First-principles data

Compound & Symmetry & Case & Functional & Remark & Result & lab value \\
\hline
tetragonal TiCoAg₂ intermetallic & P4mm, no. 99 & - & DFT (PBEsol) & - & bulk modulus K 136 GPa & - \\
trigonal InGaAlN₃ (indium gallium aluminum nitride) & P3m1, no. 156 & - & DFT (PBEsol) & - & m_e* 0.13 mₑ & - \\
hcp Hf & - & - & DFT (PBEsol) & - & cell volume per atom 21.5 Å³/atom & volume 22.38 Å³/atom (diffraction) \\
B1 HfN & - & - & DFT (PBE) & - & cell volume per atom 11.7 Å³/atom & volume 11.53 Å³/atom (diffraction) \\
Ti2MoRu & P4/mmm & - & PET-MAD-S 1.6 (machine-learned potential) & - & shear modulus (VRH average) 66.04 GPa; Young's modulus (Voigt–Reuss–Hill average) 175.1 GPa; c11 298.8 GPa; c12 109.8 GPa; c13 94.15 GPa; c33 311.2 GPa & - \\
tetragonal PbTiO₃ & P4mm, no. 99 & +2.4% (001) biaxial strain & DFT (PBEsol) & - & computed bandgap energy 1.68 eV & - \\
cubic Al & Fm-3m, no. 225 & ε = +2% along [001], all other strain components zero & DFT (PBEsol) & - & intrinsic resistivity at 300 K 2.5 μΩ cm & unstrained Al (Fm-3m): resistivity 2.82 μΩ cm (bulk) \\
tetragonal HfVCSi & P4/mmm, no. 123 & fixed HfZrCSi cell & DFT (PBEsol) & - & DOS within ~0.2 eV of E_F 0.739 states/eV per atom; average Fermi velocity 2.741 10⁵ m/s; spin polarization ratio near the Fermi energy 31.48 %; maximum spin magnetic moment on a single atom 0.544 μB & - \\
w-AlN & - & under 6 GPa & DFT (PBEsol) & - & elastic-constant Debye temperature T_D 914.5 K & AlN (P63mc) at ambient pressure: Debye temperature 1150 K (298 K) \\
rock-salt CaS & - & under 3 GPa & DFT (PBEsol) & - & m_e* 0.38 mₑ & - \\
trigonal TiRu₃Al₂ intermetallic & P-3m1, no. 164 & - & PET-OMAD-S (machine-learned potential) & - & bulk modulus K 202 GPa & - \\
cubic CdF₂ & - & under 3 GPa & DFT (r2SCAN) & - & cell volume per atom 12.7 Å³/atom & CdF2 (Fm-3m) at ambient pressure: volume 13.03 Å³/atom (diffraction) \\
tetragonal YGaN₂ (yttrium gallium nitride) & P-4m2, no. 115 & under 5 GPa & AM05 & - & computed direct band gap 1.904 eV & - \\
wurtzite GaN & P6₃mc, no. 186 & +1.5% (0001) biaxial strain & DFT (PBEsol) & - & computed direct band gap 1.733 eV & unstrained GaN (wurtzite, P63mc): band gap 3.51 eV (2 K) \\
B2 WMo & - & - & revPBE & - & DOS within ~0.2 eV of E_F 0.536 states/eV per atom & - \\
cubic Rb & Fm-3m, no. 225 & - & DFT (PBEsol) & - & cell volume per atom 86.7 Å³/atom & Rb (Im-3m): volume 88.37 Å³/atom (77 K, diffraction) \\
WC-type MoP & - & +1.6% uniaxial deformation along [0001] & DFT (PBEsol) & - & cell volume per atom 14.2 Å³/atom & unstrained MoP (P-6m2): volume 14.35 Å³/atom (diffraction) \\
Heusler LiPd₂Ge & Fm-3m, no. 225 & - & AM05 & - & cell volume per atom 13.5 Å³/atom & - \\
GaAlN2 & R3m & - & rev-vdW-DF2 & - & cell volume per atom 11.1 Å³/atom & - \\
B2 RuAl & - & - & DFT (r2SCAN) & without LO-TO splitting & highest-frequency Γ mode without LO–TO splitting 323 cm⁻¹ & - \\
rhombohedral InGaN₂ (indium gallium nitride) & R3m, no. 160 & +1.2% uniaxial deformation along [0001] & HSE06@PBE & - & computed direct band gap 1.105 eV & In0.5Ga0.5N (alloy, wurtzite, P63mc): band gap 1.75 eV (film, 295 K, optical absorption) \\
2H-LiNbS₂ & - & - & DFT (PBEsol) & - & cell parameter a 3.329 Å; c lattice constant 12.80 Å; ρ 4.435 g cm⁻³; average nearest-neighbor distance 2.489 Å & a = 3.331, c = 12.9 Å \\
Ta2NbN3 & P-6m2 & - & PET-MAD-S 1.6 (machine-learned potential) & without LO-TO splitting & highest-frequency Γ mode without LO–TO splitting 727 cm⁻¹ & - \\
3C-SiC & F-43m, no. 216 & under 8 GPa & DFT (PBEsol) & - & Poisson's ratio from the Hill-averaged bulk and shear moduli 0.195; longitudinal sound speed in the polycrystalline material 12.37 km s⁻¹; polycrystalline transverse sound velocity 7.615 km s⁻¹; elastic-constant Debye temperature T_D 1162 K & SiC (3C (β), F-43m) at ambient pressure: Poisson's ratio 0.14; SiC (3C, F-43m) at ambient pressure: Debye temperature 1200 K (quoted as acoustic-phonon Debye temperature, approximate); SiC (cubic, F-43m) at ambient pressure: longitudinal speed of sound 11.2 km/s; SiC (phase not stated) at ambient pressure: transverse speed of sound 7.2 km/s (ceramic, armour-grade tile, density 3.155 g/cm3, ultrasonic) \\